First-principles data

Task: estimate the HSE06@PBE result for CdZn3S2Te2 (space group Cmm2, no. 35) (-2% biaxial strain in the (010) plane).
Answer: computed band gap 1.41 eV

Task: estimate the PET-OMat-S (machine-learned potential) result for zircon-type LaVO4 (+1% biaxial strain in the (100) plane).
Answer: volume 15.8 Å³ per atom
Experimentally, unstrained LaVO4 (P21/c) has a volume of 13.91 Å³/atom (diffraction).

Task: estimate the DFT-PBE result for NiAs-type CrSb.
Answer: density 7.046 g/cm³, mean distance to the nearest neighbour 2.743 Å, lattice constant a 4.017 Å, lattice constant c 5.862 Å and mean distance from the Cr site to its 8 nearest neighbours 2.790 Å
Measurements on it find a density of 7.11 g/cm³ (hexagonal, 298 K) and a = 4.108, c = 5.44 Å (NiAs type, Cr-rich, alloy with 45.7 at.% Sb).

Q: What does DFT-PBE give for TaMo (space group Cmmm, no. 65) (+3.6% shear strain between [100] and [010])?
A: The lowest optical phonon at the zone centre (negative if imaginary) is 166.3 cm⁻¹.